Simulation summary

At the MACE-MPA-0 (machine-learned potential) level, GaO in Imm2 (-1% uniaxial strain along [010]) shows a V/N of 16 Å³ per atom.

According to r2SCAN, NaInW₂O₈ in P3̄m1 has a V/N of 16 Å³ per atom. In experiments on NaInW2O8 (P2/c), the volume is 12.27 Å³/atom (diffraction).

According to MACE-MPA-0 (machine-learned potential), Nb4B2SnTe in P-6m2 (-2.4% uniaxial strain along [11-20]) has a V/N of 16 Å³ per atom.

At the HISS level, Y₄PNS₂ in P2/m shows a V/N of 20 Å³ per atom.

According to GFN1-xTB (tight binding), SnGe₇Si₄ in P3m1 has a V/N of 24 Å³ per atom.

At the r2SCAN level, CuAu-ordered CuInS₂ (+0.5% (001) biaxial strain) shows a V/N of 21 Å³ per atom. In experiments on unstrained CuInS2 (I-42d), the volume is 21.04 Å³/atom (diffraction).

At the MACE-MPA-0 (machine-learned potential) level, C40 CrSi2 in P6222 shows a V/N of 12 Å³ per atom. Experiment gives it a volume of 12.02 Å³/atom (diffraction).

At the optPBE-vdW level, HfScAu₈Zn₂ in P1̄ shows a V/N of 18 Å³ per atom.